Simulation summary

PBEsol run on tetragonal SrTiO3 (I4/mcm), -1.5% uniaxial strain along [001] finished: volume = 11.7 Å³ per atom [observed: unstrained SrTiO3 (I4/mcm): volume 11.84 Å³/atom (diffraction)]
PBEsol run on Ta2Nb2WC5 (R-3m) finished: energy of formation = -0.49 eV per atom
PBEsol run on Al2GaO6Sc (R3) finished: volume = 9.6 Å³ per atom
PBE run on HfSi4Ti (F222), at 2.5 GPa finished: density of states within about 0.2 eV of the Fermi level = 0.347 states/eV per atom
MACE-MPA-0 (machine-learned potential) run on rhombohedral CoLaO3 finished: volume = 12.0 Å³ per atom [observed: CoLaO3 (Pm-3m): volume 11.15 Å³/atom (diffraction)]
PBEsol run on C2SnTi (R-3m), (0001) biaxial strain, ε = -3.6% finished: density of states within about 0.2 eV of the Fermi level = 0.246 states/eV per atom, mean Fermi velocity = 5.234 10⁵ m/s, energy relative to the unstrained cell = 48.87 meV/atom, mean in-plane stress, positive in tension = -18.87 GPa
PBE run on Ag3Cu2GaNi2 (Pmmm), at 6 GPa finished: longest distance from Cu to its first shell of neighbours = 2.747 Å, change in volume = -4.247 %
TPSS run on Heusler Co2FeIn (Fm-3m) (remark: doubtful) finished: density of states within about 0.2 eV of the Fermi level = 0.315 states/eV per atom, spin polarisation near the Fermi level = 28.78 %
PBEsol run on MoN2Zr (R-3m), with the lattice vectors of TiMoN2 finished: density of states within about 0.2 eV of the Fermi level = 0.427 states/eV per atom, mean Fermi velocity = 6.256 10⁵ m/s
r2SCAN+rVV10 run on CdCl2F2K2 (P4/mmm) finished: hole mass (harmonic mean over directions) = 1.151 m_e
LDA run on Al2AsSb (R3m), (0001) biaxial strain, ε = +0.75% (remark: without LO-TO splitting) finished: top optical phonon = 358 cm⁻¹
MACE-MPA-0 (machine-learned potential) run on Cu2GaAlO4 (P-3m1), +1% biaxial strain in the (0001) plane (remark: without LO-TO splitting) finished: top optical phonon = 719 cm⁻¹